Computed values

compound  space group  system  method  result  experiment
β-cristobalite SiO2  I-42d, no. 122  [110], [001] shear strain component = +3.6%  r²SCAN  lowest optical phonon at the zone centre (negative if imaginary) 129.2 cm⁻¹; mean lattice thermal conductivity at 300 K 11.00 W/(m K); lattice thermal conductivity across the c axis at 300 K 11.28 W/(m K); mean lattice thermal conductivity at 300 K with a single isotope of each element 11.02 W/(m K)  unstrained SiO2 (amorphous, fused silica (transparent)): thermal conductivity 1.38 W/(m K); unstrained SiO2 (quartz, P3121): thermal conductivity 6.23 W/(m K) (single crystal, in the basal plane, 300 K)
ScZnRhO4  Imma, no. 74  +1.5% (100) biaxial strain  GGA-PBEsol  energy relative to the unstrained cell 3.816 meV/atom; mean in-plane stress, positive in tension 3.638 GPa  -
TaW2  Fd-3m, no. 227  -  SOGGA  formation energy 0.1 eV/atom  -
AlPS4  I-4, no. 82  -  rev-vdW-DF2  hole mass (harmonic mean over directions) 0.885 m_e; shear modulus (Hill average) 18.32 GPa; Young's modulus (Hill average) 45.31 GPa; elastic constant C11 51.18 GPa; elastic constant C12 3.79 GPa  -
NaLiO2  P-6m2, no. 187  -  LDA  calculated band gap 1.8 eV  -
LaYMo2N6  Amm2, no. 38  -  r²SCAN  calculated band gap 1.1 eV  -
Mg3Zn2Te5  I-4m2, no. 119  -  PET-MAD-S 1.6 (machine-learned potential)  volume 32 Å³/atom  -
ilmenite CdSnO3  -  -0.75% uniaxial strain parallel to [11-20]  LDA  calculated smallest direct gap 1.098 eV  unstrained CdSnO3 (ilmenite, R-3): band gap 3.07 eV
rhombohedral LaFeO3  -  -2% uniaxial strain parallel to [0001]  PET-OMat-S (machine-learned potential)  energy relative to the unstrained cell 3.324 meV/atom; uniaxial stress, positive in tension -4.361 GPa  -
HgYOSe  C2, no. 5  -  HSE06  calculated band gap 2.1 eV  -
In3Ga2AlP6  P3m1, no. 156  -  GGA-PBEsol  elastic constant C13 38.93 GPa; elastic constant C33 157.6 GPa; elastic constant C44 31.02 GPa; Poisson's ratio (Hill average) 0.280; Vickers hardness (empirical estimate) 5.760 GPa; longitudinal speed of sound in a polycrystal 5.430 km/s  -
CaPdF6  Fm-3m, no. 225  -  PET-OMat-S (machine-learned potential)  volume 18 Å³/atom  CaPdF6 (R-3): volume 14.18 Å³/atom (diffraction)